Computed values

Task: estimate the LAK result for TaZrC₂ in P4/mmm, no. 123.
Answer: volume 12.2 Å³/atom

Q: What does DFT (PBEsol) give for MoTiK₂O₆ in P4/mmm, no. 123 (at a pressure of 5 GPa)?
A: The volume is 11.6 Å³/atom.

Task: estimate the DFT (PBE) result for Bi5As3 in R3m.
Answer: volume 31.7 Å³/atom

Q: What does DFT (PBEsol) give for ringwoodite (dimagnesium silicate) (-0.8% uniaxial deformation along [110])?
A: The volume is 9.4 Å³/atom.
In experiments on unstrained Mg2SiO4 (Fd-3m), the volume is 9.36 Å³/atom (diffraction).

Task: estimate the EAM (force field) result for NiCo₄Cu₅ in P4/mmm, no. 123 (remark: doubtful: it relaxed to a cell whose proportions differ from the given one's by over 8%).
Answer: volume 11.7 Å³/atom

Task: estimate the PET-OMat-S (machine-learned potential) result for Al₂InSb₂As in P3m1, no. 156.
Answer: volume 29.8 Å³/atom

Task: estimate the DFT (r2SCAN) result for MoTaN in P4/nmm, no. 129 (under biaxial strain of -1.5% in the (110) plane).
Answer: volume 12.1 Å³/atom
When unstrained MoTaN (P4/nmm) is measured, the volume is 12.34 Å³/atom (diffraction).

Q: What does optB88-vdW give for γ-phosphorus(V) nitride?
A: The volume is 9.4 Å³/atom.
When it is measured, the volume is 9.25 Å³/atom (diffraction).

Q: What does MACE-MPA-0 (machine-learned potential) give for alpha-quartz SiO2 in P3221 (-3% biaxial strain in the (0001) plane)?
A: The volume is 12.7 Å³/atom.
In the lab, unstrained SiO2 (P3221) shows a volume of 13.03 Å³/atom (diffraction).

Task: estimate the DFT (PBE) result for rutile niobium(IV) oxide.
Answer: volume 12.0 Å³/atom
Experimentally, NbO2 (I41/a) has a volume of 11.72 Å³/atom (diffraction).

Q: What does MACE-MPA-0 (machine-learned potential) give for Ti₂HfSr₃O₉ in Cmmm, no. 65 (under biaxial strain of +1% in the (001) plane)?
A: The volume is 13.1 Å³/atom.

Q: What does MACE-MPA-0 (machine-learned potential) give for ditantalum pentoxide in I4/mmm, no. 139 (at a pressure of 10 GPa)?
A: The volume is 17.7 Å³/atom.
Measurements on Ta2O5 (Pmmm) at ambient pressure find a volume of 12.73 Å³/atom (diffraction).